DFT results

Measurements on Ta2O5 (phase not stated) find a band gap of 4.0 eV (approximate). Calculations on B-Ta$_{2}$O$_{5}$ with PBEsol yield a computed max. energy gap near E$_{F}$ of 3.141 eV and a computed gap between the highest occupied and lowest unoccupied levels of 3.141 eV.
With r²SCAN50+SOC, we obtain for a Te-on-S substitution (site 1 of 2) in monoclinic Cu$_{2}$CdSiS$_{3}$Se (Cm) (1 in 12) a computed max. energy gap near E$_{F}$ of 4.435 eV and a computed gap between the highest occupied and lowest unoccupied levels of 4.435 eV.
Calculations on Li5HF4 (R-3m) with B1WC yield a computed max. energy gap near E$_{F}$ of 6.499 eV and a computed gap between the highest occupied and lowest unoccupied levels of 6.499 eV.
Calculations on neutral antisite In on the Ga sublattice (site 3 of 6) in triclinic In$_{2}$Ga$_{6}$P$_{3}$As$_{5}$ (P1) (32-atom cell) with PBEsol yield a computed max. energy gap near E$_{F}$ of 0.480 eV and a computed gap between the highest occupied and lowest unoccupied levels of 0.480 eV.
Calculations on Sb substituting for As (site 3 of 4) in In2Ga2Al3As7 (Cm) (1 in 14) with HSE06 yield a computed max. energy gap near E$_{F}$ of 1.258 eV and a computed gap between the highest occupied and lowest unoccupied levels of 1.258 eV.
As measured, undoped Zn2GeO4 (willemite, R-3) has a band gap of 4.6 eV. With PBEsol, we obtain for a Bi-on-Ge substitution in rhombohedral Zn$_{2}$GeO$_{4}$ (R-3) (1 in 6) a computed max. energy gap near E$_{F}$ of 0.814 eV and a computed gap between the highest occupied and lowest unoccupied levels of 0.000 eV.
In experiments on WSe2 (P-6m2), the optical gap is 1.67 eV (film, 1 layer, photoluminescence). With mTASK, we obtain for WSe2 (P-6m2) a computed max. energy gap near E$_{F}$ of 1.522 eV and a computed gap between the highest occupied and lowest unoccupied levels of 1.522 eV.
In the lab, undoped Al2SiO5 (kyanite, P-1) shows a band gap of 9.4 eV (300 K, normal-incidence specular reflectance). Calculations on a Bi-on-Si substitution (site 1 of 2) in kyanite (Al$_{2}$SiO$_{5}$) (1 in 4) with DD-RSH-CAM (remark: doubtful) yield a computed max. energy gap near E$_{F}$ of 3.447 eV.
With HSE06, we obtain for a neutral Sb-on-Te antisite (6-fold site) in a sheet of Bi2Sb2Se3Te3 (20-atom cell) a computed max. energy gap near E$_{F}$ of 0.392 eV, a computed gap between the highest occupied and lowest unoccupied levels of 0.392 eV, a total spin moment per cell of 1 μB and a largest single-site spin moment (m$_{max}$) of 0.233 μB.
Experimentally, undoped ScVO4 (I41/amd) has an optical gap of 3.49 eV (77 K, lowest band of the luminescence excitation spectrum). Calculations on a Se-on-vanadium substitution in scheelite ScVO$_{4}$ (1 in 8) with HSE06 (remark: doubtful) yield a computed max. energy gap near E$_{F}$ of 1.870 eV.
With HSE06, we obtain for Cs3As (P63cm) a computed max. energy gap near E$_{F}$ of 0.516 eV and a computed gap between the highest occupied and lowest unoccupied levels of 0.516 eV.
Calculations on rhombohedral magnesium cadmium zinc telluride (MgCd$_{5}$ZnTe$_{7}$) (R3m) with PBE0 yield a computed max. energy gap near E$_{F}$ of 2.305 eV and a computed gap between the highest occupied and lowest unoccupied levels of 2.305 eV.
Calculations on a neutral Mg-on-Ca antisite in CaMg2PBi (P3m1) (45-atom cell) with RS-DDH yield a computed max. energy gap near E$_{F}$ of 0.996 eV and a computed gap between the highest occupied and lowest unoccupied levels of 0.996 eV.
Calculations on Cd substituting for Hg in HgZn2Se3 (Cc) (1 in 6) with HSE06 yield a computed max. energy gap near E$_{F}$ of 1.446 eV and a computed gap between the highest occupied and lowest unoccupied levels of 1.446 eV.
Calculations on Cd2ZnS2Te (P3m1) with rev-vdW-DF2 yield a computed max. energy gap near E$_{F}$ of 0.231 eV and a computed gap between the highest occupied and lowest unoccupied levels of 0.231 eV.
With HSE06, we obtain for a Cr-on-Ta substitution (site 1 of 2) in hexagonal strontium tantalum oxide (SrTa$_{4}$O$_{11}$) (P6$_{3}$22) (1 in 8) a computed max. energy gap near E$_{F}$ of 2.291 eV, a computed gap between the highest occupied and lowest unoccupied levels of 2.291 eV, a total spin moment per cell of 1 μB and a largest single-site spin moment (m$_{max}$) of 1.056 μB.
Calculations on Se substituting for Te in Na2SiTeO6 (R3) (1 in 4) with LDA+U yield a computed max. energy gap near E$_{F}$ of 3.284 eV and a computed gap between the highest occupied and lowest unoccupied levels of 3.284 eV.
With r2SCAN, we obtain for tetragonal CaTeO$_{4}$ (I4$_{1}$/a) a computed max. energy gap near E$_{F}$ of 2.932 eV and a computed gap between the highest occupied and lowest unoccupied levels of 2.932 eV.
Calculations on a Cl-on-O substitution (site 2 of 3) in monoclinic lanthanum tungsten oxide (La$_{2}$WO$_{6}$) (P2$_{1}$/c) (8.33% Cl) with AM05 yield a computed max. energy gap near E$_{F}$ of 2.897 eV and a computed gap between the highest occupied and lowest unoccupied levels of 0.386 eV.
In experiments on CdS (F-43m), the band gap is 2.4 eV (sphalerite). Calculations on zinc-blende CdS with revPBE0 yield a computed max. energy gap near E$_{F}$ of 2.874 eV and a computed gap between the highest occupied and lowest unoccupied levels of 2.874 eV.
With SOGGA11, we obtain for a Te-on-P substitution (site 1 of 5) in monoclinic GaAl$_{5}$P$_{5}$As (Pm) (1 in 10) a computed max. energy gap near E$_{F}$ of 0.918 eV and a computed gap between the highest occupied and lowest unoccupied levels of 0.000 eV.
With HISS, we obtain for an ultrathin sheet of SiS$_{2}$ a computed max. energy gap near E$_{F}$ of 2.811 eV and a computed gap between the highest occupied and lowest unoccupied levels of 2.811 eV.
Calculations on a Sn-on-Al substitution in monoclinic CuAlSSe (Cc) (1 in 10) with rMS-RPBEl yield a computed max. energy gap near E$_{F}$ of 0.969 eV and a computed gap between the highest occupied and lowest unoccupied levels of 0.059 eV.
Calculations on a S-on-N substitution (next to 1 Ge and 2 Si) in orthorhombic GeSiN$_{2}$O (Pmm2) (1 in 16) with r²SCANh yield a computed max. energy gap near E$_{F}$ of 2.089 eV, a computed gap between the highest occupied and lowest unoccupied levels of 2.089 eV, a total spin moment per cell of 1 μB and a largest single-site spin moment (m$_{max}$) of 0.151 μB.